Simulation summary

crystal; symmetry; case; method; remark; result; experiment
CdMgTe4Zn2; Amm2, orthorhombic; Ga atom occupying a Zn lattice site (Ga_Zn), 1 of 8 replaced; PBEsol; -; substitution energy 0.94 eV; -
Al5GaIn2N8; Cm, monoclinic; Sc atom occupying an In lattice site (Sc_In) (site 1 of 2), 1 of 4 replaced; r2SCANh; -; "calculated widest gap near the Fermi level 3.543 eV; calculated gap between filled and empty levels 3.543 eV"; -
BaZnOS; P3m1; N substituting for O, 1 in 9; HSE03; -; "net spin moment of the cell 1 μB; largest spin moment on one atom 0.562 μB"; -
AuO2Y; P63/mmc, hexagonal; neutral O vacancy (V_O), supercell size: 32 atoms, reference: pure elements; SevenNet-0+D3(BJ) (machine-learned potential); -; formation energy 3.98 eV; -
kagome potassium vanadium antimonide; -; neutral Sb vacancy (Vac_Sb) (6-fold site), supercell size: 27 atoms, reference: pure elements; PBEsol; -; formation energy 3.67 eV; -
gallium monosulfide; R-3m, rhombohedral; -; HSE06+D3(BJ); -; "calculated widest gap near the Fermi level 2.237 eV; calculated gap between filled and empty levels 2.237 eV"; GaS (3-layer polytype, R-3m): band gap = 2.55 eV (film, room-temperature photoluminescence)
Ag7Cu2; P-1; (010) surface, 9.6 Å film; PBEsol; doubtful; density of states within about 0.2 eV of the Fermi level 0.348 states/eV per atom; -
Ge2K2O7Pb2 (10-10); P-3, trigonal; thickness t = 15.0 Å; LDA; doubtful: it includes the strain energy of another functional's geometry; surface energy 0.69 J/m²; -
Sc2GaAl2N5; Imm2; -; HSE06; -; "lattice constant a 3.244 Å; lattice constant b 3.244 Å; lattice constant c 23.04 Å"; -
BiPd6Zr; P4/mmm, tetragonal; Pb atom occupying a Bi lattice site (Pb_Bi), 1 of 4 replaced; HSE06; -; density of states within about 0.4 eV of the Fermi level 0.284 states/eV per atom; -
AgAuS4SnSr; C2, monoclinic; -; LDA; -; hole mass (harmonic mean over directions) 0.445 m_e; -
CdSe3Zn2; I-4m2, tetragonal; neutral Zn self-interstitial (Zn_i), supercell size: 30 atoms, reference: pure elements; optB86b-vdW; doubtful: it includes the strain energy of another functional's geometry; formation energy 2.14 eV; -